Simulation summary

compound & space group & case & method & remark & result & observed \\
\hline
LiNbO2 & P63/mmc & - & r2SCAN & - & mh* (harmonic average over directions) 0.660 m_0 & - \\
K3TaSeTe3 & R3m, rhombohedral & - & r2SCAN & - & mh* (harmonic average over directions) 0.710 m_0; C11 19.71 GPa; C12 10.74 GPa; C13 9.17 GPa; C33 27.82 GPa & - \\
β′-CuZn & - & +1.5% biaxial strain parallel to (111), zero out-of-plane strain & PET-OMAD-S (machine-learned potential) & - & lowest optical phonon frequency at Γ (imaginary shown as negative) 186.2 cm^-1 & - \\
L21 TaCo2Al & - & (001)-plane biaxial strain: +0.5% & PBEsol+SOC & - & near-Fermi-level density of states (DOS, window half-width ≈ 0.2 eV) 0.472 states/eV per atom; largest local spin magnetic moment μ_spin 0.965 μB; highest atom-resolved orbital moment mL in absolute value 0.055 μB & unstrained TaCo2Al (Fm-3m): ordered moment 0.75 μB (for Co) \\
Fe5Sn & P-3m1, trigonal & - & v2-sregTM & - & magnetization M 1.94 μ_B/atom & - \\
Rb3NiH6 & Fm-3m, cubic & - & r2SCAN & - & B0 21 GPa & - \\
Sr2Ni6Sn & C2/m & -0.5% uniaxial strain along [100] & HSE03 & - & V/N 16.8 Å3/atom & - \\
TiPt2Al & P4/mmm & - & PBEsol & - & B0 212 GPa & - \\
Zr3N4 (trizirconium tetranitride) & R-3m, rhombohedral & - & WC & doubtful: it includes the strain energy of another functional's geometry & energy relative to the I-43d phase 32.45 meV per atom & - \\
SiGe5O12 & Cm, monoclinic & - & evGW0@r²SCAN & - & theoretical direct band gap 7.138 eV & - \\
Na2PbMnP2O8 & P-3m1 & - & PBEsol & - & heat of formation -2.08 eV/atom & - \\
Fe4Pd3Ni & I4/mmm, tetragonal & (001)-plane biaxial strain: -1.6% & PBEsol & - & magnetization M 1.60 μ_B/atom & - \\
HfO2 & Fm-3m & on the lattice of AmO2 & PBEsol & without LO-TO splitting & highest optical phonon frequency at Γ 449 cm^-1 & unstrained HfO2 (P21/c): highest zone-centre phonon 773 cm⁻¹ (Raman scattering) \\
marcasite ferrous disulfide & - & - & PBEsol & - & V/N 13.0 Å3/atom & volume 13.61 Å³/atom (diffraction) \\
SrSi2-type barium silicide & - & +2.4% biaxial strain parallel to (001), zero out-of-plane strain & PET-OMat-S (machine-learned potential) & - & strain energy Es 9.763 meV per atom; mean biaxial stress (tension positive) 2.355 GPa & - \\
Co5Pt6 & Immm & - & HSEsol & doubtful: it relaxed to a cell whose proportions differ from the given one's by over 8% & theoretical bandgap energy 0.00 eV & - \\